Computed values

According to r²SCAN+rVV10, Sr2As (Pnnm) has a V/N of 40.8 Å3/atom.
At the r²SCAN+rVV10 level, PrICl2 (P21/m) shows a V/N of 28.9 Å3/atom.
At the r²SCAN+rVV10 level, C8H4O6U (C2/c) shows a V/N of 11.4 Å3/atom. When it is measured, the volume is 11.80 Å³/atom (293 K, diffraction).
According to r²SCAN+rVV10, CsNdHgTe3 (Cmcm) has a V/N of 37.9 Å3/atom.
According to r2SCAN meta-GGA, the sodium beryllium phosphide Na4BeP2 (R-3m) has a V/N of 23.3 Å3/atom.
According to r2SCAN meta-GGA, CaLa5Sn3 (P63/mcm) has a V/N of 32.3 Å3/atom.
According to r2SCAN meta-GGA, CaPuO2Br (P21/m) has a V/N of 21.3 Å3/atom.
According to r2SCAN meta-GGA, intermetallic Mn3Ir5 (Cmmm) has a V/N of 13.8 Å3/atom.